Simulation summary

MnFe2Co3 (P4/mmm, No. 123), +1.2% biaxial strain in the (110) plane by r2SCAN => lattice strain perpendicular to the (110) planes -0.677 %
hafnium tungstate (HfW2O8) (P-3m1, No. 164), +0.8% biaxial strain in the (0001) plane by r²SCAN+D3(BJ) => mean atomic volume 15.8 Å³/atom
IrO2 (P42/mnm), -1% uniaxial strain along [100] by r2SCAN => ρ(300 K) 8.4 micro-ohm cm; vs measured: unstrained IrO2 (rutile, P42/mnm): resistivity 49 μΩ cm (300 K)
Ca2Co3Pt (R-3m) by MACE-MPA-0 (machine-learned potential) => single-crystal elastic constant C44 39.45 GPa, Poisson's ratio (Hill) 0.314, longitudinal acoustic velocity (polycrystalline average) 4.393 km/s, transverse sound velocity v_t of the polycrystalline aggregate 2.287 km/s, θ_D from the mean sound velocity 299.1 K
YRu2P2 (I4/mmm, No. 139), +1.12% shear strain between [100] and [001] by PBEsol => average DOS within approximately ±0.2 eV of the Fermi level 0.383 states/eV per atom, energy relative to the unstrained structure 0.554 meV/atom, σ_shear 1.046 GPa
ScTiAuGa (P4mm, No. 99) by HSE06 (remark: without LO-TO splitting) => top zone-centre optical mode 228 1/cm
Hf3TaC (Pm-3m, No. 221) by LDA => average DOS within approximately ±0.2 eV of the Fermi level 0.949 states/eV per atom
Hf2NbSe2Te4 (P3m1, No. 156), +0.5% uniaxial strain along [11-20] by r²SCAN+D3(BJ) => average lateral strain -0.110 %
Ge6SiC (R3m), -0.5% uniaxial strain along [0001] by HISS => computed E_g 0.00 eV
body-centered cubic tantalum, +1.2% uniaxial strain along [111] by WC => computed E_g 0.00 eV; vs measured: unstrained Ta (Im-3m): band gap 0 eV (a metal, no gap)
ordered CdS0.4Se0.2Te0.4 (C2/m, No. 12) by HSE06 (remark: doubtful: it includes the strain energy of another functional's geometry) => formation energy -0.51 eV/atom
PdInSn (Ima2, No. 46) by LDA => average DOS within approximately ±0.2 eV of the Fermi level 0.360 states/eV per atom
molybdenum disulfide (MoS2) (R-3m, No. 166) by r2SCAN => average DOS within approximately ±0.4 eV of the Fermi level 0.445 states/eV per atom
Fr3CsBr4F4 (Amm2, No. 38) by HSE06 => computed E_g 3.98 eV
silicon diselenide (SiSe2) (Ibam, No. 72), at 4 GPa by HSE06+D3 => maximum distance from Se to its first-shell neighbors 2.258 angstrom, volume change -20.82 %
PbSi4C5 (I-4m2, No. 119) by PBEsol => minimum optical phonon frequency ω_min at the Γ point (imaginary modes negative) 104.3 1/cm